Computed values

Calculations on Ba2LaTaO6 (I4/m) with HSE06 yield a calculated band gap of 5.11 eV.
In the lab, BaO (Fm-3m) shows a band gap of 4.2 eV (single crystal). With HSE06, we obtain for BaO (barium oxide) (R3m, No. 160) a calculated band gap of 3.71 eV.
Calculations on PbW₃O₉ (lead tungsten oxide) (P6/mmm, No. 191) with r²SCAN yield a calculated band gap of 0.00 eV.
With r2SCAN+U, we obtain for K3Fe2Cl9 (Cm) a calculated band gap of 1.92 eV.
Calculations on Tl₂MnVCl₆ (thallium manganese vanadium chloride) (Fm3̄m, No. 225) with r²SCAN yield a calculated band gap of 1.89 eV.
With r2SCAN+rVV10, we obtain for Pb₃EuSe₄ (lead europium selenide) (Cmmm, No. 65) a calculated band gap of 0.00 eV.
With PBE0, we obtain for BiSbF₆ (P1, No. 1) a calculated band gap of 6.47 eV.
In the lab, RbPb2Br5 (I4/mcm) shows an optical gap of 3.47 eV (polarized optical absorption edge). Calculations on RbPb2Br5 (I4/mcm) with HSE06 yield a calculated band gap of 3.82 eV.
Calculations on Zr₂CoSi₂ (zirconium cobalt silicide) (C2/m, No. 12) with r²SCAN yield a calculated band gap of 0.00 eV.
With HSE06, we obtain for Ac2ThTe4 (I-42d) a calculated band gap of 0.00 eV.
In experiments on Li3TaO4 (alloy, Fm-3m), the band gap is 4.65 eV. Calculations on Li₃TaO₄ (lithium orthotantalate) (P6₃mc, No. 186) with DD-r2SCANH with spin-orbit coupling yield a calculated band gap of 8.93 eV.
Calculations on CaPd₃P₂ (calcium palladium phosphide) (P3̄m1, No. 164) with r²SCAN yield a calculated band gap of 0.00 eV.